When Rb3YNp2S6 (C2/m) is calculated with r2SCAN+rVV10, the S 3p PDOS per atom integrated over occupied states is 4.8 and the normalized first moment of the occupied S 3p projected density of states about the VBM is -3.24 eV.
We ran DFT-r2SCAN on Ba2AuZn3Al4 (P-4m2) and found that its volume-normalized absorption cross section of a small nanosphere in water (400–700 nm) is 18 μm²/μm³ and its volume-normalized absorption cross section of a small nanosphere in water (700–1350 nm) is 6.6 μm²/μm³.
When Sb2SeS2 (R-3m) is calculated with r2SCAN+rVV10, the shear modulus μ is 21.6 GPa, the E-modulus is 54.0 GPa, the Poisson ratio (ν) is 0.25, the theoretical density is 5.07 g/cm^3, the bulk modulus of elasticity is 31.7 GPa and the universal anisotropy index A^U is 1.4.
When Ti2Au6Zn (C2/m) is calculated with DFT-r2SCAN, the average QTAIM atomic volume of Ti is 9.9 Å³, the average QTAIM atomic volume of Au is 19.9 Å³ and the average QTAIM atomic volume of Zn is 11.7 Å³.
When Mg2Rh9Ir (P4/mmm) is calculated with DFT-r2SCAN, the nearest-neighbour bond length d(Rh–Ir) is 2.67 Å, the Rh–Rh nearest-neighbor distance is 2.67 Å and the nearest-neighbour bond length d(Mg–Rh) is 2.70 Å.
When ScNiRhGe3 (I4/mmm) is calculated with DFT-r2SCAN, the product of resistivity and electron mean free path along the least favourable axis is 24.6 ×10⁻¹⁶ Ω m².
When MgZr3Ti2 (P4/mmm) is calculated with DFT-r2SCAN, the Zr 4d PDOS per atom integrated over occupied states is 3.3, the zirconium 4d band centre (filled states only, Fermi level at zero) is -1.38 eV, the Ti 3d PDOS per atom integrated over occupied states is 2.8 and the titanium 3d band centre (filled states only, Fermi level at zero) is -1.24 eV.
When Ag5SeO6 (C2/m) is calculated with DFT-r2SCAN, the Ag 4d PDOS per atom integrated over occupied states is 9.8, the silver 4d band centre (filled states only, Fermi level at zero) is -2.84 eV, the Se 4p PDOS per atom integrated over occupied states is 1.5, the selenium 4p band centre (filled states only, Fermi level at zero) is -7.35 eV, the O 2p PDOS per atom integrated over occupied states is 4.9 and the oxygen 2p band centre (filled states only, Fermi level at zero) is -3.91 eV.
When Cs6Co3Br14 (P1) is calculated with r2SCAN+U+rVV10, the ΔEf is -1.29 eV per atom.
We ran DFT-r2SCAN on ZnTe6O13 (R-3) and found that its K0 is 48 GPa.
When KSrNb2O6F (Immm) is calculated with DFT-r2SCAN, the mean atomic volume is 15.1 Å3/atom. Experiment gives KSrNb2O6F (Immm) a volume of 15.00 Å³/atom (298 K, diffraction).
We ran DFT-HSE06 on Tl2UPuBr8 (P2/m) and found that its magnitude of the largest Pu magnetic moment within atomic spheres is 4.79 μB and its magnitude of the largest U magnetic moment within atomic spheres is 2.76 μB.